Calculated properties

Crystal & Space group & Case & measured & Functional & Remark & Volume [Å³/atom] \\
\hline
CuGa3As2Te2 & P-4m2 & -0.5% biaxial strain in the (110) plane & - & HISS & - & 25 \\
Cu2Ag2In & Cm & - & - & SG4 & - & 15 \\
Pb4HgS3Se2 & I4mm & - & - & LDA & - & 25 \\
lutetium gold oxide LuAuO2 & P63/mmc & - & - & N12 & - & 16 \\
AlInAsBi & Pmm2 & - & - & PET-MAD-S 1.6 (machine-learned potential) & - & 30 \\
Ba2CaB2S6 & C2/m & - & - & SevenNet-l3i5+D3(BJ) (machine-learned potential) & - & 24 \\
MgZn3S3Te & P3m1 & - & - & r2SCAN+D4 & - & 22 \\
InGa2N3 & P3m1 & +2.4% biaxial strain in the (0001) plane & - & SevenNet-l3i5 (machine-learned potential) & - & 14 \\
Ba4AsP & P4/mmm & - & - & GAM & - & 41 \\
gallium aluminum nitride GaAlN2 & Cm & - & - & HSE06 & - & 11 \\
cubic Pt3Al & - & -0.8% biaxial strain in the (110) plane & - & r2SCAN-L & - & 15 \\
Si3GeO8 & P1 & - & - & r²SCAN & - & 15 \\
SnGe2Br6 & C2/m & - & - & rVV10 & - & 32 \\
intermetallic Ti4InGa & C2/m & - & - & r²SCAN & doubtful: it relaxed to a cell whose proportions differ from the given one's by over 8% & 17 \\
intermetallic BaSr3Zn2 & P4mm & +2% uniaxial strain along [001] & - & SevenNet-0 (machine-learned potential) & - & 40 \\
B2 PdIn & - & -1.6% uniaxial strain along [110] & - & mBEEF & - & 17 \\
Ti4Pt4SiGe3 & P-43m & - & - & PBEsol & - & 17 \\
GaB2NSb2 & P3m1 & - & - & r²SCAN & - & 16 \\
intermetallic Ca2La4PdPt5 & I4/mmm & - & - & HISS & - & 24 \\
titanium aluminum phosphide Ti6Al2P & P-62m & - & - & PET-OMat-S (machine-learned potential) & - & 16 \\
monoclinic tungsten trioxide & P21/c & - & volume = 13.24 Å³/atom (diffraction) & r2SCAN+rVV10 & - & 13 \\
intermetallic CaCuGa3 & F222 & - & - & HSE06 & - & 19 \\
LuAgO & P4/nmm & - & - & PBEsol & - & 17 \\
intermetallic WMo2 & Fmmm & - & - & HSEsol+SOC & - & 15 \\